revTPSS predicts that the point defect C$_{\mathrm{N}}^{0}$ in Hf$_{2}$CN (R$\bar{3}$m, No. 166) (28-atom supercell, elemental reference states) (remark: doubtful: it includes the strain energy of another functional's geometry) has a defect formation energy of 1.49 eV. LDA gives a (100) slab of InGaTe$_{5}$ (I$\bar{4}$, No. 82) (7.9 Å thick) an ionization potential of 5.48 eV. r²SCAN gives a (110) slab of CaC2-type LaC$_{2}$ (5.5 Å thick) a density of states within about 0.2 eV of the Fermi level of 0.284 states/eV per atom. PBE predicts that a (0001) slab of Mg$_{3}$Sn (P6$_{3}$/mmc, No. 194) (13.0 Å thick) (remark: doubtful: it includes the strain energy of another functional's geometry) has a surface energy of 0.54 J/m². LDA predicts that NbMoW$_{2}$S$_{3}$Se$_{5}$ (Pm, No. 6) has a volume of 19.1 Å³ per atom. PBEsol predicts that the (001) surface of rock-salt YN (Fm-3m) (12.3 Å film) (remark: doubtful: it includes the strain energy of another functional's geometry) has a surface energy of 1.15 J/m². HSE06@PBE predicts that HCdOCl (P63mc) has a calculated widest gap near the Fermi level of 3.909 eV and a calculated gap between filled and empty levels of 3.909 eV. optB88-vdW gives LaCuGa$_{3}$ (I4mm, No. 107) a density of states within about 0.4 eV of the Fermi level of 0.330 states/eV per atom. PBE gives Ba$_{3}$Sr$_{3}$GaBiO$_{2}$ (P$\bar{4}$m2, No. 115) a volume of 30.2 Å³ per atom. PBE gives the (11-20) surface of CrMnTe2 (R3m) (4.4 Å film) a density of states within about 0.2 eV of the Fermi level of 0.593 states/eV per atom, a spin polarisation near the Fermi level of 90.83 % and a largest spin moment on one atom of 4.097 μB. PBE+D3(BJ) gives the point defect As$_{\mathrm{S}}$ (site 3 of 4) in W$_{3}$MoS$_{4}$Se$_{4}$ (P3m1, No. 156) (substituted fraction x = 1/12) a substitution energy of 1.98 eV. PBEsol predicts that PtNi (C2/m) has a net moment of 0.50 μB per atom. In the lab, Ni0.5Pt0.5 (alloy, Fm-3m) shows a saturation moment per atom of 0.22 μB (average moment per atom). SevenNet-l3i5 (machine-learned potential) predicts that the point defect O$_{\mathrm{i}}^{0}$ in ordered Hf$_{0.5}$Ti$_{0.5}$Se$_{2}$ (P$\bar{3}$m1, No. 164) (24-atom supercell, elemental reference states) (remark: doubtful: it includes the strain energy of another functional's geometry) has a defect formation energy of -1.48 eV. HSE06@PBE gives a (100) slab of BeCdSn$_{2}$P$_{4}$ (I$\bar{4}$, No. 82) (11.3 Å thick) a calculated smallest direct gap of 1.494 eV. r²SCAN+SOC predicts that the point defect Lu$_{\mathrm{Th}}$ in ThPt$_{2}$ (Fd$\bar{3}$m, No. 227) (substituted fraction x = 1/8) has a density of states within about 0.4 eV of the Fermi level of 0.593 states/eV per atom. PBE predicts that Sn$_{4}$S$_{6}$TeSe (R3m, No. 160) has an energy of formation of -0.32 eV per atom.